Simulation summary

According to DFT-LDA, Cs3Bi (space group Fm-3m) (at 2 GPa) (remark: without LO-TO splitting) has a top zone-centre optical mode of 84 cm-1. According to DFT (PBE), AgCuS (space group Cmcm) (-2.4% biaxial strain parallel to (010)) (remark: without LO-TO splitting) has a top zone-centre optical mode of 301 cm-1. At the PET-OMat-S (machine-learned potential) level, SnBi2Se4 (space group I-4m2) (remark: without LO-TO splitting) shows a top zone-centre optical mode of 136 cm-1. According to PET-OMat-S (machine-learned potential), PbVGe2 (space group P3m1) (remark: without LO-TO splitting) has a top zone-centre optical mode of 270 cm-1. At the MACE-MPA-0+D3(BJ) (machine-learned potential) level, AgScTa2O7 (space group P4/mmm) (remark: without LO-TO splitting) shows a top zone-centre optical mode of 876 cm-1. At the DFT (PBE) level, K2PtC2 (space group P-3m1) (remark: without LO-TO splitting) shows a top zone-centre optical mode of 1782 cm-1. Experimentally, K2PtC2 (P-3m1) has a highest zone-centre phonon of 1840 cm⁻¹ (powder, Raman). At the DFT (PBEsol) level, BaSrHf2O6 (space group Imm2) (remark: without LO-TO splitting) shows a top zone-centre optical mode of 816 cm-1. At the DFT (PBEsol) level, GaAl3N4 (space group Pm) (ε_biax = +2.25% in the (001) plane, all other strains zero) (remark: without LO-TO splitting) shows a top zone-centre optical mode of 691 cm-1. According to DFT (PBE), ZnSe (using the ZnS cell parameters) (remark: without LO-TO splitting) has a top zone-centre optical mode of 252 cm-1. Measurements on unstrained ZnSe (zinc blende, F-43m) find a highest zone-centre phonon of 205 cm⁻¹ (powder, 300 K, Raman scattering). At the PET-OMAD-S (machine-learned potential) level, an atomically thin sheet of GeS (uniaxial strain εyy = +1.2%, y in-plane and ⊥ shortest lattice vector) (remark: without LO-TO splitting) shows a top zone-centre optical mode of 332 cm-1. At the DFT (PBE) level, an atomically thin sheet of MoS2 (uniaxial strain εyy = +0.8%, y in-plane and ⊥ shortest lattice vector) (remark: without LO-TO splitting) shows a top zone-centre optical mode of 458 cm-1. According to DFT (PBE), B20 CoSi (remark: without LO-TO splitting) has a top zone-centre optical mode of 423 cm-1. In experiments on CoSi (P213), the highest zone-centre phonon is 423.4 cm⁻¹ (B20 cubic, single crystal, 40 K, inelastic neutron scattering).